Calculated properties

cubic HfZr3C4 (space group Pm-3m, no. 221)
functional: r2SCAN
highest phonon frequency: 684 cm-1
mean phonon frequency: 370 cm-1
Debye temperature of the mean phonon frequency: 710 K
widest phonon gap: 69 cm-1
zero point energy: 68.8 meV/atom
isochoric specific heat at 298 K: 0.301 J/(g K)

1T-tin diselenide
functional: r2SCAN+rVV10
highest phonon frequency: 260 cm-1
highest longitudinal phonon frequency at gamma: 259 cm-1
mean phonon frequency: 138 cm-1
Debye temperature of the mean phonon frequency: 265 K
widest phonon gap: 0 cm-1
zero point energy: 25.7 meV/atom
experiment: Debye temperature = 180 K (1T, CdI2-type, powder, calorimetric, low-temperature heat capacity)

monoclinic CoC2O4·2H2O
functional: r2SCAN+U+rVV10
highest phonon frequency: 3608 cm-1
highest longitudinal phonon frequency at gamma: 3608 cm-1
mean phonon frequency: 914 cm-1
Debye temperature of the mean phonon frequency: 1754 K
widest phonon gap: 1677 cm-1
zero point energy: 170.0 meV/atom

Ba3MgGe2 (space group Ibam)
functional: r2SCAN
remark: may be too low, without LO-TO splitting
highest phonon frequency: 217 cm-1

BaAl2Se4 (space group Cccm)
functional: r2SCAN+rVV10
highest phonon frequency: 443 cm-1
mean phonon frequency: 182 cm-1
Debye temperature of the mean phonon frequency: 349 K
widest phonon gap: 82 cm-1
zero point energy: 33.8 meV/atom
isochoric specific heat at 298 K: 0.316 J/(g K)

NiGaF6 (space group R-3)
functional: r2SCAN+U
highest phonon frequency: 648 cm-1
highest longitudinal phonon frequency at gamma: 641 cm-1
mean phonon frequency: 309 cm-1
Debye temperature of the mean phonon frequency: 592 K
widest phonon gap: 21 cm-1
zero point energy: 57.4 meV/atom

KCu3O2(AsO4)2 (space group C2/m)
functional: r2SCAN
remark: has imaginary modes; may be too low, without LO-TO splitting
highest phonon frequency: 875 cm-1

orthorhombic SrCaZnSb2 (space group Cmc2_1, no. 36)
functional: r2SCAN+rVV10
highest phonon frequency: 243 cm-1
mean phonon frequency: 122 cm-1
Debye temperature of the mean phonon frequency: 234 K
widest phonon gap: 0 cm-1
zero point energy: 22.7 meV/atom
isochoric specific heat at 298 K: 0.276 J/(g K)

triclinic AgCN4H4 (space group P-1, no. 2)
functional: r2SCAN+rVV10
highest phonon frequency: 3473 cm-1
highest longitudinal phonon frequency at gamma: 3473 cm-1
mean phonon frequency: 1035 cm-1
Debye temperature of the mean phonon frequency: 1985 K
widest phonon gap: 816 cm-1
zero point energy: 192.5 meV/atom

O3-NaRhO2
functional: r2SCAN
highest phonon frequency: 621 cm-1
highest longitudinal phonon frequency at gamma: 621 cm-1
mean phonon frequency: 354 cm-1
Debye temperature of the mean phonon frequency: 679 K
widest phonon gap: 73 cm-1
zero point energy: 65.9 meV/atom

hexagonal CuAuGa2O4 (space group P-6m2, no. 187)
functional: r2SCAN
highest phonon frequency: 757 cm-1
highest longitudinal phonon frequency at gamma: 757 cm-1
mean phonon frequency: 336 cm-1
Debye temperature of the mean phonon frequency: 644 K
widest phonon gap: 23 cm-1
zero point energy: 62.4 meV/atom

Co (space group Fm-3m)
functional: r2SCAN
highest phonon frequency: 290 cm-1
mean phonon frequency: 210 cm-1
Debye temperature of the mean phonon frequency: 402 K
widest phonon gap: 0 cm-1
zero point energy: 39.0 meV/atom
isochoric specific heat at 298 K: 0.387 J/(g K)
experiment: Debye temperature = 410 K (cubic)

orthorhombic sodium gallium hydride (NaGaH4) (space group Cmcm, no. 63)
functional: r2SCAN
highest phonon frequency: 1924 cm-1
highest longitudinal phonon frequency at gamma: 1922 cm-1
mean phonon frequency: 718 cm-1
Debye temperature of the mean phonon frequency: 1377 K
widest phonon gap: 896 cm-1
zero point energy: 133.5 meV/atom

orthorhombic Cu2ZnSiSe2S2 (space group Fmm2, no. 42)
functional: r2SCAN
highest phonon frequency: 483 cm-1
highest longitudinal phonon frequency at gamma: 483 cm-1
mean phonon frequency: 204 cm-1
Debye temperature of the mean phonon frequency: 392 K
widest phonon gap: 75 cm-1
zero point energy: 38.0 meV/atom

Sr10Al4Si6O (space group Immm)
functional: r2SCAN
remark: has imaginary modes
highest phonon frequency: 460 cm-1

KCdAu3(CN)6 (space group P312)
functional: r2SCAN
highest phonon frequency: 2232 cm-1
mean phonon frequency: 463 cm-1
Debye temperature of the mean phonon frequency: 888 K
widest phonon gap: 1678 cm-1
zero point energy: 86.1 meV/atom
isochoric specific heat at 298 K: 0.363 J/(g K)

cubic lithium barium fluoride (LiBaF3) (space group Pm-3m, no. 221)
functional: r2SCAN
highest phonon frequency: 501 cm-1
highest longitudinal phonon frequency at gamma: 501 cm-1
mean phonon frequency: 245 cm-1
Debye temperature of the mean phonon frequency: 470 K
widest phonon gap: 0 cm-1
zero point energy: 45.6 meV/atom
experiment: Debye temperature = 417.9 K (single crystal, 293 K, from elastic constants, from Hill average velocities, ultrasonic pulse)

Cs3Sr2USe6 (space group C2/m)
functional: r2SCAN+rVV10
highest phonon frequency: 203 cm-1
highest longitudinal phonon frequency at gamma: 200 cm-1
mean phonon frequency: 104 cm-1
Debye temperature of the mean phonon frequency: 200 K
widest phonon gap: 0 cm-1
zero point energy: 19.3 meV/atom

cubic MgCr2Te4 (space group Fd-3m, no. 227)
functional: r2SCAN+rVV10
remark: may be too low, without LO-TO splitting
highest phonon frequency: 270 cm-1

hexagonal RbGe3TaO9 (space group P-6c2, no. 188)
functional: r2SCAN
highest phonon frequency: 991 cm-1
mean phonon frequency: 385 cm-1
Debye temperature of the mean phonon frequency: 739 K
widest phonon gap: 162 cm-1
zero point energy: 71.6 meV/atom
isochoric specific heat at 298 K: 0.408 J/(g K)

zinc blende SnGe
functional: r2SCAN
remark: may be too low, without LO-TO splitting
highest phonon frequency: 236 cm-1

rhombohedral InSbTe3 (space group R3m, no. 160)
functional: r2SCAN+rVV10
highest phonon frequency: 170 cm-1
mean phonon frequency: 92 cm-1
Debye temperature of the mean phonon frequency: 177 K
widest phonon gap: 0 cm-1
zero point energy: 17.1 meV/atom
isochoric specific heat at 298 K: 0.198 J/(g K)

monoclinic K2TiS3 (space group C2/c, no. 15)
functional: r2SCAN+rVV10
highest phonon frequency: 501 cm-1
highest longitudinal phonon frequency at gamma: 501 cm-1
mean phonon frequency: 187 cm-1
Debye temperature of the mean phonon frequency: 358 K
widest phonon gap: 25 cm-1
zero point energy: 34.7 meV/atom

monoclinic Tb2Te4O11 (space group C2/c, no. 15)
functional: r2SCAN
highest phonon frequency: 817 cm-1
highest longitudinal phonon frequency at gamma: 817 cm-1
mean phonon frequency: 328 cm-1
Debye temperature of the mean phonon frequency: 628 K
widest phonon gap: 81 cm-1
zero point energy: 60.9 meV/atom